ZrCuSiAs-type LaZnAsO; an optimally tuned hybrid with spin-orbit coupling; calculated Eg: 1.3 eV [measured: band gap 1.5 eV (tetragonal ZrCuSiAs-type, quoted from earlier work)]
tetragonal Be2PbSiP4 (space group I-4, no. 82); HSE06; calculated Eg: 0.6 eV
orthorhombic Zn2TaN3 (space group Cmc21, no. 36); evGW0; calculated Eg: 3.8 eV [measured: Zn2TaN3 (alloy, P63mc): band gap 2.4 eV (film, UV-Vis absorption)]
cubic InP (space group F-43m, no. 216); HSE06; calculated Eg: 1.4 eV [measured: band gap 1.34 eV (zincblende, 298 K, direct)]
tetragonal ordered Hg0.4Cd0.4Zn0.2Te (space group I-4m2, no. 119); QSGW; calculated Eg: 1.2 eV
PbTb2Se4 (space group P2/m); HSE06 (remark: 4f levels left out); calculated Eg: 2.1 eV
1T-PtSe2 (space group P-3m1); HSE06; calculated Eg: 0.2 eV [measured: PtSe2 (1T, P-3m1): band gap 0.62 eV (film, bilayer, scanning tunneling spectroscopy)]
cubic Pd6CuTe (space group Fm-3m, no. 225); r2SCAN; calculated Eg: 0.0 eV
BaNiTeO6 (space group P312); r²SCANh; calculated Eg: 2.8 eV
rhombohedral SmGaTe2 (space group R-3m, no. 166); HSE06+D3 (remark: 4f levels left out); calculated Eg: 0.0 eV
monoclinic Ti2VC2 (space group C2/m, no. 12); r2SCAN; calculated Eg: 0.0 eV
triclinic Ba7CdAl16O32 (space group P1, no. 1), no spin; r²SCAN0; calculated Eg: 5.9 eV
tetragonal UTc2Ni (space group I4/mmm, no. 139), no spin; r2SCAN; calculated Eg: 0.0 eV
β-MgMoO4 (space group C2/m); G0W0 with spin-orbit coupling; calculated Eg: 6.5 eV [measured: optical gap 4.97 eV (the energy at which the edge's Urbach tails converge, from 100 to 500 K, by optical absorption, on a single crystal)]
rhombohedral Rb6PdSi2 (space group R-3m, no. 166); r2SCAN; calculated Eg: 0.0 eV
ZrAsS (space group P4/nmm); HSE06; calculated Eg: 0.0 eV
glaserite-type K3ScV2O8; HSE06; calculated Eg: 4.7 eV
rhombohedral ZnInSbSe (space group R3m, no. 160); HSE06; calculated Eg: 0.2 eV
rhombohedral BaTiO3 (space group R3m, no. 160); DD-RSH-CAM with spin-orbit coupling; calculated Eg: 4.8 eV [measured: BaTiO3 (tetragonal, P4mm): band gap 3.3 eV]
monoclinic Be16Si16As31N (space group C2, no. 5); r²SCANh; calculated Eg: 1.7 eV
rhombohedral Sc2Zr5O13 (space group R3, no. 146); G0W0 with spin-orbit coupling; calculated Eg: 5.9 eV
hexagonal TiW17Se36 (space group P-6m2, no. 187); HSE06+D3; calculated Eg: 0.0 eV
Sr2SiS4 (space group Pnma); HSE06; calculated Eg: 3.9 eV [measured: Sr2SiS4 (P21/m): optical gap 4.35 eV (roughly, the onset of absorption, at an unstated temperature, by diffuse reflectance, on a powder)]
rhombohedral CaVO2 (space group R-3m, no. 166); HSE06; calculated Eg: 3.3 eV
triclinic Ba2Zr3RuF20 (space group P1, no. 1); HSE06; calculated Eg: 2.6 eV
Li10SiP2S12 (space group P42mc); HSE06; calculated Eg: 3.5 eV
rhombohedral GdMo16O44 (space group R-3, no. 148); r2SCAN; calculated Eg: 0.0 eV
monoclinic Na2PdP2O7 (space group C2/c, no. 15); HSE06; calculated Eg: 3.7 eV
Sc5Pd2Bi (space group I4/mcm); r2SCAN; calculated Eg: 0.0 eV
monoclinic Ag7Zn(P2O7)4 (space group C2, no. 5); HSE06; calculated Eg: 2.2 eV
orthorhombic Pr3Cu2Al3 (space group Cmcm, no. 63); r2SCAN (remark: 4f levels left out); calculated Eg: 0.0 eV
rhombohedral Ca2NF (space group R-3m, no. 166); HSE06; calculated Eg: 3.1 eV